compound, symmetry, theory, shear modulus [GPa], Young's modulus [GPa], experiment
ZnAl10O16, "R3m, rhombohedral", r²SCAN+rVV10, 115, 293, -
Y3PdSn3, "C2/m, monoclinic", r²SCAN, 41, 104, -
alpha-cristobalite SiO2, "P4_12_12, tetragonal", r²SCAN, 43, 65, "shear modulus = 39.1 GPa (low cristobalite), Young's modulus = 65.2 GPa (Hill average of Brillouin-scattering elastic constants)"
VO, "Pmmn, orthorhombic", r²SCAN+U+rVV10, 107, 270, -
TaSe, "R-3m, rhombohedral", r²SCAN+D4, 24, 63, -
YRhO3, "Pnma, orthorhombic", r²SCAN, 78, 207, -
AgC4N3, "Ima2, orthorhombic", r²SCAN+rVV10, 4, 12, -
V2P3O10, "P2_1/m, monoclinic", r²SCAN+U, 60, 154, -
CuGeAsTe, Pmn21, r²SCAN, 30, 78, -
stibnite Sb2S3, -, r²SCAN+rVV10, 17, 42, -
Co2P2O7, P21/c, r²SCAN+U+rVV10, 59, 154, -
L12 TaCo3, "Pm-3m, cubic", r²SCAN, 91, 244, -
Ti8CN7, "Fm-3m, cubic", PBEsol, 206, 502, -
BaSrLa4O8, "Pmc2_1, orthorhombic", r²SCAN, 42, 106, -
Cu3InO6, "R-3m, rhombohedral", r²SCAN+rVV10, 23, 61, -
Lu2CCl2, "R-3m, rhombohedral", r²SCAN+rVV10, 29, 72, -
LiNdO2, "P2_1/c, monoclinic", r²SCAN, 64, 162, -
hcp Tm, "P6_3/mmc, hexagonal", r²SCAN, 33, 80, "shear modulus = 30.4 GPa, Young's modulus = 73.9 GPa (hcp)"
Sm5Zn4In, P4/mmm, r²SCAN, 31, 80, -
monoclinic GeP, "C2/m, monoclinic", r²SCAN+D4, 27, 63, -
Cu3PSe4, "P-43m, cubic", r²SCAN, 26, 71, -
NiRh3B3, "R-3, rhombohedral", r²SCAN, 76, 207, -
RaMg2Pt, "Cmcm, orthorhombic", r²SCAN+rVV10, 22, 55, -
Sc4As3Se, "Cmmm, orthorhombic", r²SCAN+rVV10, 65, 158, -